Simulation summary

BaAg2Si (space group R3m), on the lattice of BaCu2Si by DFT (r2SCAN) -> electronic density of states near the Fermi level (within about 0.2 eV) 0.561 states/eV per atom, Fermi velocity averaged over the Fermi surface 5.041 10⁵ m/s
TiNi4Pt5 (space group P4/mmm) by PET-OMat-S (machine-learned potential) (remark: without LO-TO splitting) -> ω_max(Γ) 273 cm⁻¹
trigonal MoTiGaC (space group P-3m1, no. 164) by DFT (PBEsol) -> bulk modulus 180 GPa
tetragonal XeF2 (space group I4/mmm, no. 139), +1.5% uniaxial strain parallel to [001] by r2SCAN+rVV10 -> computed smallest direct gap 3.529 eV
BiS (space group P-3m1), +1.2% shear strain between [1-100] and [0001] by r2SCAN+D3(BJ) -> strain energy Es 0.230 meV atom⁻¹, shear stress 0.227 GPa
cubic Na3SbTe4 (space group I-43m, no. 217) by SevenNet-l3i5+D3(BJ) (machine-learned potential) -> E_f -0.56 eV/atom
tetragonal BaLa2MnS5 (space group I4/mcm, no. 140), ferromagnetic configuration by DFT (r2SCAN) -> maximum spin magnetic moment on a single atom 4.202 μB [measured: BaLa2MnS5 (I4/mcm): ordered moment = 4.21 μB (for Mn, at 7 K, by neutron diffraction, on a powder)]
rhombohedral Ti3Mo2C2N3 (space group R3m, no. 160), external pressure of 12 GPa by AM05 -> electronic density of states near the Fermi level (within about 0.2 eV) 0.420 states/eV per atom
orthorhombic Cd6Se4TeS (space group C222, no. 21) by DFT (LDA) -> atomic volume 27.2 Å3/atom
monoclinic Rb2AsGeH (space group P21/m, no. 11) by rev-vdW-DF2 -> E_f -0.32 eV/atom
orthorhombic Mg2AlSbN4 (space group Pmn21, no. 31), +1.5% axial strain along [001] at fixed cross-section by DFT (PBEsol) -> computed smallest direct gap 1.564 eV
rhombohedral CuZn7 (space group R-3m, no. 166) by DFT (PBEsol) -> ρ 7.951 g/cm^3, ⟨dNN⟩ 2.651 Å, cell length a 5.419 Å, cell length c 12.84 Å, ⟨dNN⟩ (Cu site, 12-fold coordination) 2.680 Å